| Crystal | Space group | System | Functional | Remark | Calculated widest gap near the Fermi level [eV] | Calculated gap between filled and empty levels [eV] | lab value |
|---|---|---|---|---|---|---|---|
| Al3In2Sb5 | I-4m2 | - | B1WC | - | 1.268 | 1.268 | - |
| Ga5AlP5As | P1 | Si substituting for P (site 5 of 5), 1 in 10 | HSE06 hybrid DFT | - | 0.726 | 0.000 | - |
| CaSr2BaTe4 | P2/m | Sb at the Te position (Sb_Te) (next to 1 Ba, 2 Ca and 3 Sr), 1 in 16 | r2SCAN meta-GGA | - | 1.308 | 0.271 | - |
| Mg2Cd2Se3Te | Cm | Hg substituting for Cd (next to 4 Se), 1 in 8 | r2SCAN meta-GGA | - | 1.419 | 1.419 | - |
| elpasolite NaCs2SbCl6 | - | - | DD-r²SCANH | - | 5.504 | 5.504 | - |
| Na2ScAgF6 | R3 | Cl substituting for F (4-fold site), 1 in 24 | HSE06 hybrid DFT | - | 4.729 | 4.729 | - |
| ZnCdMgSe3 | Cm | - | evGW@r²SCAN | - | 2.756 | 2.756 | - |
| Ba5Ta4O15 | P-3m1 | Nb substituting for Ba (site 1 of 3), 1 in 5 | HSE06 hybrid DFT | doubtful: the cell may not be fully relaxed | 2.181 | 1.756 | undoped Ba5Ta4O15 (P-3m1): band gap 3.98 eV (powder, UV-vis diffuse reflectance) |
| Sc3AlO6 | Cmc21 | S substituting for O (site 2 of 4), 8.33% S | DD-r²SCANH | - | 6.176 | 6.176 | - |
| monoclinic AgCNS | - | Se at the S position (Se_S), 1 in 8 | HSE06 hybrid DFT | - | 3.472 | 3.472 | AgCNS (C2/c): band gap 3.4 eV (powder, nanostructure, diffuse reflectance) |
| PtKO6I | P312 | S at the O position (S_O), 1 in 18 | HSE06 hybrid DFT | - | 3.094 | 3.094 | - |
| ordered inverse spinel TiMg2O4 | - | Bi at the Ti position (Bi_Ti), 1 in 4 | DFT (PBEsol) | - | 1.480 | 0.000 | - |
| Na4HF3 | Pm-3m | Li substituting for Na (next to 4 F and 2 H), 1 in 16 | WC | - | 5.239 | 5.239 | - |
| Al2Ag2Se3Te | C2 | Co at the Al position (Co_Al), 12.5% Co | rMS-RPBEl | - | 0.945 | 0.000 | - |
| GaAl3B2P6 | C2 | Te substituting for P (next to 2 Al and 2 B), 1 in 18 | HSE06 hybrid DFT | - | 1.244 | 0.000 | - |
| CuSbS2 | P-1 | - | r²SCAN+rVV10 | - | 1.184 | 1.184 | CuSbS2 (Pnma): optical gap 1.5 eV (surface oxidised to antimony oxide, optical measurements) |